[r2SCAN meta-GGA] NiAs-type IrSb: density = 13.34 g/cm³, energy above competing phases = 95 meV/atom, cohesive energy = 5.07 eV/atom, states at Fermi level = 0.45 per eV per atom
[r2SCAN meta-GGA] BeGaSiN3 (space group C222), (111) surface (remark: may be polar): surface energy = 2.77 J/m²
[r2SCAN meta-GGA] Mg2MnFe2H10 (space group P1): bulk modulus = 72 GPa
[r2SCAN+U (on a learned potential's structures, which DFT didn't relax again where its forces were small, with any size correction from that potential's own relaxations)] Cu2Sc2O5 (space group Pna21) (remark: here with no correction for the supercell's size): migration barrier for O by vacancies in all three directions = 2.23 eV
[r2SCAN meta-GGA] Ir3RhP2 (space group I41md), (001) slab: surface energy = 1.99 J/m²
[r2SCAN meta-GGA] SnFe7 (space group Im-3m): largest atomic moment = 2.85 μB, magnetisation = 2.08 T, size of the spin polarisation at Fermi level = 20 %, lead of parallel spins over the best other order = 155 meV per magnetic atom
[a search for surface states (r2SCAN)] Al2Te3 (space group Cmc21): computed part of the gap that surface states fill = 0.63 eV, computed reach of filled surface states into the gap = 0.63 eV, computed reach of empty surface states into the gap = 0.00 eV
[r2SCAN meta-GGA] Be2Te3O8 (space group C2/c): static dielectric constant = 10.2
[r2SCAN meta-GGA] Ga7CuGd8O24 (space group P21/c), (011) slab (remark: may be polar): surface energy = 1.53 J/m²
[HSE06 hybrid DFT] OsNb8Mo3O32 (space group P1): volume = 13.9 Å³ per atom
[HSE06 hybrid DFT] ordered Ga1.5Al0.5O3 (space group Pna21): computed band gap = 4.78 eV; vs measured: Ga1.5Al0.5O3 (alloy, monoclinic beta, C2/m): band gap 5.15 eV (film, XPS energy loss onset)
[r2SCAN meta-GGA] Al15ZrHfPa3Lu20C32 (space group Cm), (001) slab (remark: on the HfAl7 side of (001), C next to Hf, H to C): energy of CH4's fragments side by side in r2SCAN = -0.49 eV
[r2SCAN meta-GGA] Ni8Rh4GeSb8Te7 (space group P3m1): volume = 20.8 Å³ per atom
[r2SCAN meta-GGA] WSc5LuN8 (space group Immm): density = 6.35 g/cm³, energy above competing phases = 74 meV/atom, cohesive energy = 6.48 eV/atom
[r2SCAN meta-GGA] In2NiY (space group I4mm), (110) slab: adsorption energy of whole CH4 in r2SCAN = -0.19 eV
[r2SCANh] CdCu16Sr7Si8Se32 (space group C2): magnetic moment = 0.00 μB per atom
[r2SCAN meta-GGA] Ba4KO4 (space group I4/m), (001) slab: surface energy = 0.29 J/m²
[r2SCAN meta-GGA] HfSc2Ge3 (space group Cmcm), (113) slab: work function = 4.15 eV
[r2SCAN meta-GGA] Ta2Zn2NaF15 (space group P2/c): volume = 14.9 Å³ per atom
[r2SCAN meta-GGA] N-Nb2O5, (001) slab: ionization energy = 6.34 eV; vs measured: Nb2O5 (phase not stated): ionisation energy 7.79 eV
[r2SCAN meta-GGA] Sc2Zr7N10 (space group R-3m), (0001) surface: work function = 6.33 eV
[r2SCAN+rVV10] PdNiTe (space group P4/nmm): density = 9.73 g/cm³, energy above competing phases = 83 meV/atom, cohesive energy = 4.13 eV/atom, states at Fermi level = 0.71 per eV per atom
[r2SCAN meta-GGA] Pt5IrGe3 (space group I-4m2): formation energy = -0.39 eV per atom
[r2SCAN+rVV10] GaRbGe4Se10 (space group P-1): formation energy = -0.50 eV per atom
[r2SCAN meta-GGA] Al8ZrC7 (space group R-3m): density = 3.48 g/cm³, energy above competing phases = 11 meV/atom, cohesive energy = 5.80 eV/atom
[r2SCAN meta-GGA] Fe8Ga (space group C2/m), (311) surface: work function = 4.75 eV
[r2SCAN meta-GGA] IrPb2O6 (space group P42/mnm), (101) slab: surface energy = 0.55 J/m²
[GGA-PBEsol] OsMoB2 (space group Imm2): magnetic moment = 0.00 μB per atom
[HSE06 hybrid DFT] BiBa2TlO6 (space group P21/c): computed least direct gap = 0.62 eV, computed band gap with spin-orbit coupling = 0.60 eV
[r2SCAN meta-GGA] SnGeO3 (space group R-3): formation energy = -1.50 eV per atom
[r2SCAN meta-GGA] MnRhTe4 (space group P2/m) (remark: the magnetic order is undecided): largest atomic moment = 4.01 μB, magnetisation = 0.28 T, size of the spin polarisation at Fermi level = 12 %, lead of parallel spins over the best other order = -1 meV per magnetic atom
[r2SCAN meta-GGA] Zn2Ag4La3As6 (space group P31m), neutral point defect Va_La, La-rich: formation energy = 6.00 eV